NaBeSb (P63/mmc): theory against experiment

Density
- calculated, PBEsol: 3.752 g/cm³
- calculated, r2SCANh: 3.69 g/cm³
- calculated, HSE06: 3.69 g/cm³
- calculated, r2SCAN+rVV10: 3.74 g/cm³
- calculated, r²SCAN: 3.68 g/cm³
- calculated, PBE: 3.63 g/cm³
- calculated, HSEsol: 3.76 g/cm³
- measured: 3.71 g/cm³ (Ni2In type, directly measured density)

Volume
- calculated, r2SCAN+rVV10: 22.74 Å³/atom
- calculated, SevenNet-l3i5+D3(BJ) (machine-learned potential): 22.14 Å³/atom
- calculated, PBEsol: 22.69 Å³/atom
- calculated, MS0: 23.23 Å³/atom
- calculated, MS2: 22.83 Å³/atom
- calculated, PBE: 23.45 Å³/atom
- calculated, HSE06: 23.07 Å³/atom
- calculated, SevenNet-0+D3(BJ) (machine-learned potential): 22.03 Å³/atom
- calculated, r²SCAN: 23.12 Å³/atom
- calculated, r2SCAN+D3(BJ): 22.38 Å³/atom
- calculated, PBEsol+D3: 21.88 Å³/atom
- calculated, r2SCANh: 23.09 Å³/atom
- calculated, LDA: 21.64 Å³/atom
- calculated, PET-OMat-S+D3(BJ) (machine-learned potential): 21.8 Å³/atom
- measured: 23.10 Å³/atom (diffraction)

Lattice constant a
- calculated, HSE06: 4.142 Å
- calculated, r²SCAN: 4.159 Å
- calculated, PBEsol: 4.14 Å
- measured: 4.144 Å (Ni2In type, X-ray diffraction)

Lattice constant c
- calculated, r²SCAN: 9.271 Å
- calculated, HSE06: 9.318 Å
- calculated, PBEsol: 9.168 Å
- measured: 9.32 Å (single crystal, powder and single-crystal diffraction)